Calculated properties

Q: What does WC give for cubic SrF2 in Fm-3m (+1.5% biaxial strain in the (110) plane)?
A: The volume is 16.2 Å³/atom.
Experimentally, unstrained SrF2 (Fm-3m) has a volume of 16.26 Å³/atom (diffraction).

Task: estimate the GGA-PBEsol result for tetragonal Y2SeS in No. 123.
Answer: volume 21.7 Å³/atom

Q: What does vdW-DF-cx give for B2 CoAl (pressure: 5 GPa)?
A: The volume is 11.0 Å³/atom.

Task: estimate the RPBE result for cubic CaCl2 in No. 225.
Answer: volume 27.0 Å³/atom
When CaCl2 (Pnnm) is measured, the volume is 28.09 Å³/atom (diffraction).

Task: estimate the GGA-PBEsol result for AlB2-type HfB2.
Answer: volume 9.7 Å³/atom
In experiments on HfB2 (P6/mmm), the volume is 9.90 Å³/atom (diffraction).

Task: estimate the GGA-PBEsol result for cubic NaLiS in No. 216.
Answer: volume 19.4 Å³/atom

Task: estimate the EAM (force field) result for cubic Mo3W in No. 225.
Answer: volume 15.8 Å³/atom

Task: estimate the SevenNet-0 (machine-learned potential) result for Na2In in I4/mcm.
Answer: volume 32.4 Å³/atom

Task: estimate the r²SCAN result for hcp Y in No. 194.
Answer: volume 33.3 Å³/atom
Experiment gives it a volume of 33.18 Å³/atom (diffraction).

Q: What does revPBE give for zincblende ZnO?
A: The volume is 12.7 Å³/atom.
Experimentally, ZnO (P63mc) has a volume of 11.80 Å³/atom (diffraction).

Q: What does MEAM (force field) give for cubic PtCu3 in No. 221 (pressure: 3 GPa)?
A: The volume is 12.5 Å³/atom.

Task: estimate the GFN1-xTB (tight binding) result for Ti2CN in P4/mmm.
Answer: volume 9.5 Å³/atom

Task: estimate the GFN1-xTB (tight binding) result for cubic InP in No. 216 (+1.5% biaxial strain parallel to (111)).
Answer: volume 27.1 Å³/atom
When unstrained InP (F-43m) is measured, the volume is 25.41 Å³/atom (diffraction).

Q: What does GGA-PBEsol give for cubic HfNiGe in No. 216?
A: The volume is 16.1 Å³/atom.

Task: estimate the GGA-PBEsol result for cubic Rb2SiF6 in No. 225.
Answer: volume 16.5 Å³/atom

Q: What does r²SCAN give for rhombohedral NaAsCO in No. 160 (remark: doubtful)?
A: The volume is 29.0 Å³/atom.

Task: estimate the PET-OMAD-S (machine-learned potential) result for rhombohedral CSi7 in No. 160.
Answer: volume 17.4 Å³/atom

Q: What does LDA give for CsCl-type CaCd?
A: The volume is 25.4 Å³/atom.

Task: estimate the PET-OMAD-S (machine-learned potential) result for antifluorite Mg2Sn (pressure: 1.5 GPa).
Answer: volume 24.7 Å³/atom
In the lab, Mg2Sn (Fm-3m) at ambient pressure shows a volume of 25.80 Å³/atom (diffraction).

Q: What does EAM (force field) give for hcp Mg in No. 194 (+1.5% biaxial strain parallel to (10-10))?
A: The volume is 23.4 Å³/atom.
Experimentally, unstrained Mg (P63/mmc) has a volume of 23.24 Å³/atom (diffraction).

Q: What does GGA-PBEsol give for Al3PSb2 in I-4m2?
A: The volume is 26.1 Å³/atom.

Q: What does r²SCAN give for rocksalt SnAs in No. 225 (uniaxially strained by -1% along [001])?
A: The volume is 23.6 Å³/atom.

Task: estimate the PET-OMat-S (machine-learned potential) result for famatinite-type InGa3P4.
Answer: volume 22.2 Å³/atom

Task: estimate the PET-MAD-S 1.6+D3(BJ) (machine-learned potential) result for rocksalt CaO in No. 225 (uniaxially strained by -0.8% along [111]).
Answer: volume 13.6 Å³/atom
In experiments on unstrained CaO (Fm-3m), the volume is 13.91 Å³/atom (diffraction).